Simulation summary

r²SCAN gives FeRuP [P-62m] a formation energy ΔE$_{cp}$ relative to the most competing phases of 23 meV per atom and a density of states at the Fermi energy of 0.36 per eV per atom.
r²SCAN predicts that Rb2Ba22Si8O39 [P4/m] has a mass density of 5.56 g/cc, a formation energy ΔE$_{cp}$ relative to the most competing phases of 14 meV per atom and an energy of cohesion of 5.82 eV/atom.
r²SCAN gives Cd3SiO5 [P4/nmm] a bulk modulus K of 140 GPa.
r²SCAN gives RuSn [P2$_{1}$3] a bulk modulus K of 168 GPa.
r2SCAN+rVV10 predicts that ordered Ga$_{1.5}$Al$_{0.5}$Se$_{3}$ [C2/m] has a mass density of 4.82 g/cc and an energy of cohesion of 3.61 eV/atom.
HSE06 predicts that copper niobate [C2/c] has a theoretical E$_{gap}$ of 3.75 eV. Experiment gives CuNb2O6 (phase not stated) a band gap of 1.9 eV (powder, p-type, solution combustion synthesis, calcined at 600 C).
r2SCAN+rVV10 predicts that Ni8PdCu [P4/m] has a mass density of 9.69 g/cc, a formation energy ΔE$_{cp}$ relative to the most competing phases of 65 meV per atom, an energy of cohesion of 4.73 eV/atom and a density of states at the Fermi energy of 1.00 per eV per atom.
HSE06 gives CsVN$_{2}$ [Fd-3m] a theoretical E$_{gap}$ of 1.26 eV.
r²SCAN predicts that platinum digermanide [Pnnm] has a modulus of elasticity in shear of 59 GPa and a Young's modulus of elasticity of 154 GPa.
GGA-PBEsol predicts that ScCo$_{3}$B$_{2}$ [P6/mmm] has a modulus of elasticity in shear of 142 GPa and a Young's modulus of elasticity of 357 GPa.
HSE06 gives FeTi$_{3}$TaO$_{10}$ [Imma] a V/N of 11.8 Å3/atom.
GGA-PBEsol gives Na$_{2}$RuRhGa$_{4}$ [P4/mmm] a mass density of 6.38 g/cc, a formation energy ΔE$_{cp}$ relative to the most competing phases of 145 meV per atom and a density of states at the Fermi energy of 0.36 per eV per atom.
r²SCAN gives Ac$_{2}$CuO$_{4}$ [I4/mmm] a mass density of 9.21 g/cc, a formation energy ΔE$_{cp}$ relative to the most competing phases of 22 meV per atom and an energy of cohesion of 5.99 eV/atom.
r²SCAN predicts that SrAs$_{2}$O$_{6}$ [P6$_{3}$/mcm] has a magnetic moment per atom of 0.00 Bohr magnetons per atom.
r²SCAN predicts that the (123) surface of Ni3Os2Al6 [Immm] (no spin) has a work function φ of 4.83 eV.
r²SCAN predicts that strontium nitride chloride [R-3m] has a mass density of 4.05 g/cc, a formation energy ΔE$_{cp}$ relative to the most competing phases of -95 meV per atom and an energy of cohesion of 4.10 eV/atom.
r²SCAN gives Pd2AuAl [P4/mbm] a magnetic moment per atom of 0.00 Bohr magnetons per atom.
PBEsol ΔSCF, scaled to measurement predicts that Cs$_{2}$NaGdH$_{4}$F$_{2}$ [Imm2] has a predicted lowest Ce³⁺ 4f → 5d excitation energy of 2.81 eV.
HSE06 predicts that Tl$_{2}$WO$_{6}$ [P2$_{1}$/c] has a theoretical E$_{g}$ (direct) of 2.72 eV.
r²SCAN predicts that the tricobalt boride(112) surface [I4/mcm] has a surface energy per unit area of 2.47 J m⁻².
r2SCAN+rVV10 gives Mo$_{3}$As$_{5}$Te$_{2}$ [I4/mmm] a mass density of 8.12 g/cc, a formation energy ΔE$_{cp}$ relative to the most competing phases of 32 meV per atom and an energy of cohesion of 4.06 eV/atom.
r²SCAN predicts that Zr$_{3}$Os$_{2}$Hg$_{2}$ [P4/mmm] has a V/N of 19.5 Å3/atom.
r2SCAN+rVV10 predicts that RbTi$_{4}$TaO$_{2}$N$_{4}$ [P6$_{3}$/mmc] has a mass density of 7.03 g/cc, a formation energy ΔE$_{cp}$ relative to the most competing phases of 78 meV per atom, an energy of cohesion of 6.58 eV/atom and a density of states at the Fermi energy of 0.25 per eV per atom.
HSE06 gives Ba$_{3}$Ge$_{4}$S [I4/mcm] a theoretical E$_{g}$ (direct) of 0.88 eV and a theoretical E$_{gap}$ with SO coupling of 0.88 eV.